DFT results

| compound | space group | case | theory | remark | result | expt. |
|---|---|---|---|---|---|---|
| AgCu5Zn4 | P4/mmm | substitutional gold impurity at the silver site, 1 in 4 | DFT-r2SCAN | doubtful: the k-mesh, or the interpolation on it, may be too coarse | lattice parameter a 2.859 Å; mean distance between the dopant and its 14 nearest neighbours 2.828 Å | - |
| Ni3CuAl4 | Pmmm | substitutional cobalt impurity at the copper site, 1 in 4 | DFT-r2SCAN | - | lattice parameter a 2.869 Å; b-axis lattice constant 4.075 Å; c 8.148 Å; mean distance between the dopant and its 14 nearest neighbours 2.642 Å; relative change in mean atomic volume -0.764 % | - |
| CoNi2Cu3Al6 | Cmmm | substitutional cadmium impurity at the aluminum site (8-fold site), 8.33% Cd | DFT-PBEsol | - | lattice parameter a 5.968 Å; b-axis lattice constant 17.34 Å; c 2.880 Å; mean distance between the dopant and its 8 nearest neighbours 2.652 Å; relative change in mean atomic volume 1.907 % | - |
| Heusler ErCu2In | - | - | DFT-PBEsol | - | lattice parameter a 6.524 Å | a = 6.552 Å (diffraction) |
| LiSb3O8 | P21/c | - | DFT-r2SCAN | - | lattice parameter a 5.623 Å; b-axis lattice constant 4.725 Å; c 10.29 Å | a = 5.602 Å (powder, X-ray diffraction, on the paper's own axes) |
| Sb2Se3 | P21/m | substitutional arsenic impurity at the selenium site (site 3 of 3), 1 in 24 | DFT-r2SCAN | doubtful: the cells may differ in a second way, such as a distortion that only some of them made, so their differences needn't come from the stated change | lattice parameter a 6.723 Å; b-axis lattice constant 4.036 Å; c 11.26 Å; mean distance between the dopant and its 5 nearest neighbours 2.923 Å; relative change in mean atomic volume 1.563 % | - |
| SrPdSb | P63/mmc | - | DFT-r2SCAN | - | lattice parameter a 4.538 Å; c 9.206 Å | - |
| Ti4ZnAl11 | P4mm | - | DFT-r2SCAN | - | lattice parameter a 3.884 Å; c 16.42 Å | - |
| BaCaMgTe3 | Cmcm | - | DFT-HSE06 | - | lattice parameter a 4.613 Å; b-axis lattice constant 15.31 Å; c 11.86 Å | - |
| Ca2AlTaO6 | P21/c | - | DFT-HSE06 | - | lattice parameter a 5.360 Å; b-axis lattice constant 5.422 Å; c 9.297 Å | - |
| GaAl5N3P3 | P3m1 | Te substituting for P (next to 4 Al), 1 in 12 | DFT-r2SCAN | - | lattice parameter a 3.508 Å; c 17.19 Å; mean distance between the dopant and its 4 nearest neighbours 2.562 Å; relative change in mean atomic volume 2.025 % | - |
| Sc4SiSe3 | I4/mmm | - | DFT-r2SCAN | - | lattice parameter a 5.449 Å; c 11.01 Å | - |
| LaIrAl | Pnma | - | DFT-r2SCAN | - | lattice parameter a 7.186 Å; b-axis lattice constant 4.271 Å; c 8.222 Å; theoretical density 9.427 g/cm³; mean nearest-neighbour distance 2.723 Å; shortest interatomic distance d_min 2.594 Å | - |
| MnGe2Cl6 | C2/m | - | rev-vdW-DF2 | - | lattice parameter a 13.55 Å; b-axis lattice constant 3.794 Å; c 8.182 Å | - |
| cubic spinel ZnGa2O4 | - | substitutional boron impurity at the zinc site, 1 in 8 | DFT-r2SCAN | - | lattice parameter a 8.293 Å; mean distance between the dopant and its 4 nearest neighbours 1.574 Å; relative change in mean atomic volume -1.246 % | - |
| ordered In2S1.5Se1.5 | Pm | - | rVV10 | - | lattice parameter a 9.871 Å; b-axis lattice constant 3.967 Å; c 13.65 Å | - |
| CaCu2O3 | Pmmn | substitutional nitrogen impurity at the oxygen site (4-fold site), 1 in 24 | DFT-r2SCAN | - | lattice parameter a 4.071 Å; b-axis lattice constant 10.17 Å; c 3.549 Å; mean distance between the dopant and its 2 nearest neighbours 1.824 Å; relative change in mean atomic volume 0.271 % | - |
| Nb3B2 | P4/mbm | substitutional aluminum impurity at the niobium site (6-fold site), 1 in 18 | DFT-r2SCAN | - | lattice parameter a 6.198 Å; c 3.292 Å; mean distance between the dopant and its 6 nearest neighbours 2.492 Å; relative change in mean atomic volume -0.363 % | - |
| ScHfMn4 | F-43m | Re substituting for Mn, 1 in 16 | DFT-PBEsol | - | lattice parameter a 6.901 Å; mean distance between the dopant and its 6 nearest neighbours 2.481 Å; relative change in mean atomic volume 1.767 % | - |
| Hg2Zn2SeTe3 | P-4m2 | substitutional chlorine impurity at the tellurium site (next to 2 Hg and 2 Zn), 1 in 12 | DFT-r2SCAN | - | lattice parameter a 4.388 Å; c 12.69 Å; mean distance between the dopant and its 4 nearest neighbours 2.970 Å; relative change in mean atomic volume 0.998 % | - |
| CdHg2S2Se | Cmc21 | - | DFT-HSE06 | - | lattice parameter a 12.72 Å; b-axis lattice constant 7.345 Å; c 6.920 Å; theoretical density 6.748 g/cm³; mean nearest-neighbour distance 2.573 Å; shortest interatomic distance d_min 2.548 Å | - |
| A15 Mo3Pt | - | substitutional copper impurity at the platinum site, 1 in 8 | DFT-r2SCAN | - | lattice parameter a 4.973 Å; mean distance between the dopant and its 12 nearest neighbours 2.735 Å; relative change in mean atomic volume -0.685 % | - |
| LaYNi4Sn2 | P-6m2 | substitutional iron impurity at the nickel site (next to 1 La, 4 Ni, 3 Sn and 3 Y), 1 in 16 | DFT-PBEsol | - | lattice parameter a 4.335 Å; c 8.927 Å; mean distance between the dopant and its 11 nearest neighbours 2.823 Å; relative change in mean atomic volume 0.325 % | - |
| ordered Ga0.6Al0.4As | Cm | substitutional tin impurity at the gallium site (site 2 of 2), 1 in 9 | DFT-r2SCAN | - | lattice parameter a 6.990 Å; b-axis lattice constant 20.23 Å; c 4.043 Å; mean distance between the dopant and its 4 nearest neighbours 2.659 Å; relative change in mean atomic volume 2.659 % | - |